Crystal; Space group; Case; experimental value; Method; Remark; Result
ordered Hf0.5Zr0.5O2; P-4m2; neutral Cu in an interstitial position (Cu_i), 24 atoms per supercell; -; DFT (PBE); doubtful; "total spin magnetic moment of the cell 0.000 μB; maximum spin magnetic moment on a single atom 0.000 μB"
TaSiC2; P6_3mc; -; -; r2SCAN meta-GGA; doubtful: it includes the strain energy of another functional's geometry; formation energy -0.01 eV per atom
CoPdGeSi; P2_1; -; -; DFT (PBE); -; computed bandgap 0.00 eV
InBP2; R3m; (11-20) surface, 7.3 Å film; -; DFT (PBEsol); -; "average nearest-neighbour interatomic distance 2.082 angstrom; film thickness (nucleus to nucleus) 6.534 angstrom; separation of the closest pair of atoms 1.916 angstrom"
quartz (SiO2); P3_221; (0001) facet, film thickness 5.5 Å; SiO2 (quartz, P3121): mean surface energy = 0.78 J/m² (powder); PBEsol+D3(BJ); doubtful: it includes the strain energy of another functional's geometry; specific surface energy 2.46 J/m^2
Y2TaNbO8; P1; -; -; DFT (PBEsol); -; average volume per atom 11.7 Å3/atom
orthorhombic LiMgN; -; (001) facet, film thickness 10.0 Å; -; DFT (PBE); -; ionization potential (IP) 2.84 eV
wurtzite SiGe; P63mc; (10-10) surface, 3.4 Å film, hydrogen-capped; -; DFT (PBEsol); -; ionization potential (IP) 4.80 eV
HfTaTe4; P2/m; 2D sheet, thickness of 4 layers; -; r2SCAN+D3(BJ); -; E_vac − EF 4.57 eV
Pd6Si2Ge; P-6; -; -; SCAN; -; computed bandgap 0.00 eV
PdNiGe2; P2_1/m; (010) facet, film thickness 7.0 Å; -; rev-vdW-DF2; doubtful; electronic DOS in a window of about ±0.2 eV centered on the Fermi energy 0.423 states/eV per atom
WMo6; C2/m; -; -; DFT (PBEsol); -; "a 18.02 angstrom; b 4.437 angstrom; lattice parameter c 2.711 angstrom; density 11.70 g cm⁻³; average nearest-neighbour interatomic distance 2.710 angstrom; lattice parameter β (conventional cell) 95.76 °"
ordered Sn0.25Ge0.125Si0.625; Pm; -; -; DFT-LDA; -; formation energy referenced to the Pm phases of Sn3Si5 and Ge3Si5 6.517 meV/atom
Bi7SbTe12; R3m; -; -; PET-OMat-S+D3(BJ) (machine-learned potential); -; "polycrystalline shear modulus in the Voigt-Reuss-Hill approximation 17.79 GPa; Hill Young's modulus EH 46.37 GPa; highest Γ-point phonon frequency of the simulation cell 148.5 cm⁻¹; formation energy referenced to the R-3m phases of Bi2Te3 and Sb2Te3 0.065 meV/atom; polycrystalline Poisson's ratio ν (Hill average) 0.303"
LaAuSn; P6_3mc; Li-for-Au substitution (Li_Au), 16.7% Li doping, +1.2% biaxial strain in the (0001) plane; -; DFT (PBEsol); -; electronic DOS in a window of about ±0.4 eV centered on the Fermi energy 0.236 states/eV per atom
NiWO4; P2/c; -; formation enthalpy = -1127 kJ/mol; DFT (PBE); -; formation energy -1.66 eV per atom
CsGaS2-mC16; -; (001) facet, film thickness 11.0 Å; -; rSCAN; -; computed bandgap 3.02 eV
Ca2Sn; Pnma; (001) surface, 4.8 Å film; -; DFT (PBE); -; E_vac − EF 2.45 eV
ordered Ge1.5Si1.5N4; Pm; -; -; DFT (PBEsol); -; average volume per atom 11.4 Å3/atom
TaGa2Al; -; film, in (100) orientation,, ca. 8 Å thick; -; DFT (PBEsol); -; E_vac − EF 4.51 eV
bcc Fe; -; (111) facet, film thickness 4.0 Å; -; WC; -; "electronic DOS in a window of about ±0.2 eV centered on the Fermi energy 1.318 states/eV per atom; degree of spin polarisation around EF 7.19 %; maximum spin magnetic moment on a single atom 2.720 μB"
2H β-GaSe; -; -0.8% biaxial strain in the (0001) plane; unstrained GaSe (hexagonal, P63/mmc): a = 3.755, c = 15.94 Å; PBE+D3(BJ); -; "a 3.737 angstrom; lattice parameter c 16.16 angstrom"
WMoS2Te2; Cm; Al-for-Mo substitution (Al_Mo), substituted fraction x = 1/6; -; r2SCAN+D3(BJ); -; "a 14.04 angstrom; b 3.289 angstrom; lattice parameter c 5.903 angstrom; average distance from the impurity site to the 6 nearest atoms 2.654 angstrom; change in average atomic volume 0.408 %"
CrB-type SrSi; -; -; formation enthalpy = -103.4 kJ/mol (powder, 298 K, Knudsen effusion mass spectrometry and weight loss); SevenNet-0 (machine-learned potential); -; formation energy -0.47 eV per atom
GaAl2As3; P3m1; -; -; DFT-LDA; -; "computed largest eigenvalue gap in the neighborhood of the Fermi level 0.772 eV; computed E_LUMO − E_HOMO 0.772 eV"
RuCoNiAl; F-43m; -; -; r2SCAN meta-GGA; -; net magnetic moment μ 0.69 μ_B/atom
Zn3S2Se; Imm2; (010) surface, 5.8 Å film; -; optB88-vdW; -; electron affinity χ 3.87 eV
B2 RuAl; Pm-3m; -; formation enthalpy = -109 kJ/mol, or -0.5649 eV/atom (calorimetry); r2SCAN+rVV10; doubtful: it includes the strain energy of another functional's geometry; formation energy -0.71 eV per atom
MnNi3F8; P2/m; neutral antisite Mn on the Ni sublattice (Mn_Ni) (site 1 of 2), 24-atom cell, chemical potentials of the pure elements; -; DFT (PBEsol); -; formation energy -1.78 eV
KLaTiO4; P4/nmm; -; a = 3.842, c = 13.47 Å (298 K, X-ray powder diffraction); r2SCAN meta-GGA; -; "a 3.834 angstrom; lattice parameter c 13.51 angstrom; density 4.847 g cm⁻³; average nearest-neighbour interatomic distance 2.119 angstrom; separation of the closest pair of atoms 1.739 angstrom"
Na6SbBi; P-6m2; -; -; DFT (PBEsol); -; "a 5.356 angstrom; lattice parameter c 9.525 angstrom; density 3.289 g cm⁻³; average nearest-neighbour interatomic distance 3.120 angstrom; separation of the closest pair of atoms 3.092 angstrom"
YSc2InN4; I-4m2; (100) surface, 4.6 Å film; -; PET-OMat-S (machine-learned potential); -; specific surface energy 0.83 J/m^2